Calculated properties

- HgZnS2 [P3m1], -1% biaxial strain in the (11-20) plane: GGA-PBEsol volume 22 Å^3/atom
- Li2TaSbO6 [R3]: revPBE volume 11 Å^3/atom
- orthorhombic HfMnZn [Ama2]: GGA-PBEsol (remark: doubtful) volume 14 Å^3/atom
- hexagonal Ta3AlC2 [P6_3/mmc]: SevenNet-l3i5 (machine-learned potential) volume 13 Å^3/atom [measured: volume 13.18 Å³/atom (293 K, diffraction)]
- Pd3TeSe5 [P3m1]: optB86b-vdW volume 21 Å^3/atom
- 18R-ZnS, +1.5% biaxial strain parallel to (0001): GGA-PBE volume 21 Å^3/atom [measured: unstrained ZnS (16-layer polytype, P63mc): volume 19.78 Å³/atom (diffraction)]
- Ru5Cu2Al3 [P2/m]: PET-OMat-S (machine-learned potential) volume 13 Å^3/atom
- Ti2CSn MAX phase: r²SCAN volume 15 Å^3/atom
- tetragonal HfO2, +2% biaxial strain parallel to (001): CHGNet 0.3.0 (machine-learned potential) volume 12 Å^3/atom [measured: unstrained HfO2 (P21/c): volume 11.53 Å³/atom (diffraction)]
- rhombohedral MoNiSi4 [R-3m], at 2.5 GPa: GGA-PBE volume 14 Å^3/atom
- monoclinic TaNb7C8 [P2/m]: PET-OMat-S (machine-learned potential) volume 11 Å^3/atom
- Ti2Nb3N5 [C2/m], +2% uniaxial strain along [100]: GGA-PBEsol volume 10 Å^3/atom
- rock-salt HfC [Fm-3m], -2% uniaxial strain along [001]: GGA-PBEsol volume 12 Å^3/atom
- MgCu2-type CaAl2: r²SCAN volume 21 Å^3/atom [measured: volume 21.49 Å³/atom (diffraction)]
- hexagonal HfMoPb2S4 [P-6m2], +3% strain applied along the [1-100] axis: optB88-vdW volume 23 Å^3/atom
- B2 FeRh [Pm-3m]: PET-OMat-S (machine-learned potential) volume 14 Å^3/atom [measured: volume 13.41 Å³/atom (diffraction)]